Calculations on L12 YPd3 in Pm-3m with DFT-r2SCAN yield a maximum phonon frequency of 190 cm⁻¹, a mean vibrational frequency of 127 cm⁻¹, a Debye characteristic temperature from the first moment of the phonon spectrum of 244 K, a largest phonon band gap of 0 cm⁻¹, an energy of zero-point lattice vibrations of 23.6 meV per atom and a mass-specific isochoric heat capacity at 298 K of 0.236 J/g·K. When YPd3 (Pm-3m) is measured, the Debye temperature is 312 K (polycrystal, calorimetric, low-temperature specific heat).
With r²SCAN+U, we obtain for Cr1 Ni1 O6 Te1 in P-31c, No. 163 (remark: has imaginary modes; may be too low, without LO-TO splitting) a maximum phonon frequency of 718 cm⁻¹.
With DFT-r2SCAN, we obtain for Ge1 La1 in Cmcm, No. 63 a maximum phonon frequency of 182 cm⁻¹, a mean vibrational frequency of 116 cm⁻¹, a Debye characteristic temperature from the first moment of the phonon spectrum of 222 K, a largest phonon band gap of 0 cm⁻¹, an energy of zero-point lattice vibrations of 21.5 meV per atom and a mass-specific isochoric heat capacity at 298 K of 0.229 J/g·K.
With r²SCAN+rVV10, we obtain for 2H-WS2 a maximum phonon frequency of 444 cm⁻¹, a mean vibrational frequency of 284 cm⁻¹, a Debye characteristic temperature from the first moment of the phonon spectrum of 545 K, a largest phonon band gap of 110 cm⁻¹, an energy of zero-point lattice vibrations of 52.9 meV per atom and a mass-specific isochoric heat capacity at 298 K of 0.254 J/g·K. Experiment gives WS2 (2M (monoclinic, 1T' layers), C2/m) a Debye temperature of 213.4 K (powder, calorimetric, heat capacity).
With DFT-r2SCAN, we obtain for CuInF5 in C2/c a maximum phonon frequency of 664 cm⁻¹, a highest Γ-point LO phonon wavenumber of 664 cm⁻¹, a mean vibrational frequency of 263 cm⁻¹, a Debye characteristic temperature from the first moment of the phonon spectrum of 505 K, a largest phonon band gap of 11 cm⁻¹ and an energy of zero-point lattice vibrations of 48.9 meV per atom.
Calculations on HgCrO4 in Cmcm with DFT-r2SCAN yield a maximum phonon frequency of 994 cm⁻¹, a highest Γ-point LO phonon wavenumber of 994 cm⁻¹, a mean vibrational frequency of 358 cm⁻¹, a Debye characteristic temperature from the first moment of the phonon spectrum of 688 K, a largest phonon band gap of 290 cm⁻¹ and an energy of zero-point lattice vibrations of 66.7 meV per atom.
With r²SCAN+rVV10, we obtain for Ca1 S2 Sr1 in P4/nmm, No. 129 a maximum phonon frequency of 344 cm⁻¹, a highest Γ-point LO phonon wavenumber of 344 cm⁻¹, a mean vibrational frequency of 181 cm⁻¹, a Debye characteristic temperature from the first moment of the phonon spectrum of 347 K, a largest phonon band gap of 0 cm⁻¹ and an energy of zero-point lattice vibrations of 33.6 meV per atom.
Calculations on B1 F1 S1 in P21/m, No. 11 with r²SCAN+rVV10 yield a maximum phonon frequency of 1304 cm⁻¹, a highest Γ-point LO phonon wavenumber of 1276 cm⁻¹, a mean vibrational frequency of 445 cm⁻¹, a Debye characteristic temperature from the first moment of the phonon spectrum of 854 K, a largest phonon band gap of 412 cm⁻¹ and an energy of zero-point lattice vibrations of 82.8 meV per atom.
With r²SCAN+U, we obtain for Co2(TeO3)F2 in Pnma a maximum phonon frequency of 793 cm⁻¹, a mean vibrational frequency of 305 cm⁻¹, a Debye characteristic temperature from the first moment of the phonon spectrum of 586 K, a largest phonon band gap of 103 cm⁻¹, an energy of zero-point lattice vibrations of 56.8 meV per atom and a mass-specific isochoric heat capacity at 298 K of 0.491 J/g·K.
Calculations on Ge2 Pd1 in Fm-3m, No. 225 with DFT-r2SCAN yield a maximum phonon frequency of 195 cm⁻¹, a mean vibrational frequency of 129 cm⁻¹, a Debye characteristic temperature from the first moment of the phonon spectrum of 247 K, a largest phonon band gap of 0 cm⁻¹, an energy of zero-point lattice vibrations of 24.0 meV per atom and a mass-specific isochoric heat capacity at 298 K of 0.287 J/g·K.
With DFT-r2SCAN, we obtain for IrF3 in R-3c a maximum phonon frequency of 601 cm⁻¹, a highest Γ-point LO phonon wavenumber of 601 cm⁻¹, a mean vibrational frequency of 323 cm⁻¹, a Debye characteristic temperature from the first moment of the phonon spectrum of 620 K, a largest phonon band gap of 60 cm⁻¹ and an energy of zero-point lattice vibrations of 60.1 meV per atom.
Calculations on AgMg2InS4 in I-42m with DFT-r2SCAN yield a maximum phonon frequency of 391 cm⁻¹, a highest Γ-point LO phonon wavenumber of 391 cm⁻¹, a mean vibrational frequency of 210 cm⁻¹, a Debye characteristic temperature from the first moment of the phonon spectrum of 403 K, a largest phonon band gap of 19 cm⁻¹ and an energy of zero-point lattice vibrations of 39.1 meV per atom.
Calculations on Al1 In1 O3 in P63/mmc, No. 194 with DFT-r2SCAN yield a maximum phonon frequency of 783 cm⁻¹, a mean vibrational frequency of 407 cm⁻¹, a Debye characteristic temperature from the first moment of the phonon spectrum of 781 K, a largest phonon band gap of 0 cm⁻¹, an energy of zero-point lattice vibrations of 75.7 meV per atom and a mass-specific isochoric heat capacity at 298 K of 0.472 J/g·K.
With DFT-r2SCAN, we obtain for Co1 Ga2 Gd1 in Cmmm, No. 65 a maximum phonon frequency of 311 cm⁻¹, a mean vibrational frequency of 148 cm⁻¹, a Debye characteristic temperature from the first moment of the phonon spectrum of 284 K, a largest phonon band gap of 0 cm⁻¹, an energy of zero-point lattice vibrations of 27.5 meV per atom and a mass-specific isochoric heat capacity at 298 K of 0.267 J/g·K.
Calculations on Ca3HfZr2N6 in C2/m with DFT-r2SCAN yield a maximum phonon frequency of 638 cm⁻¹, a mean vibrational frequency of 334 cm⁻¹, a Debye characteristic temperature from the first moment of the phonon spectrum of 641 K, a largest phonon band gap of 0 cm⁻¹, an energy of zero-point lattice vibrations of 62.2 meV per atom and a mass-specific isochoric heat capacity at 298 K of 0.420 J/g·K.
With DFT-r2SCAN, we obtain for Al1 C1 Ti2 in R3m, No. 160 a maximum phonon frequency of 687 cm⁻¹, a mean vibrational frequency of 351 cm⁻¹, a Debye characteristic temperature from the first moment of the phonon spectrum of 673 K, a largest phonon band gap of 175 cm⁻¹, an energy of zero-point lattice vibrations of 65.2 meV per atom and a mass-specific isochoric heat capacity at 298 K of 0.576 J/g·K. As measured, Al1 C1 Ti2 (211 MAX phase, P63/mmc) has a Debye temperature of 746 K (calorimetric).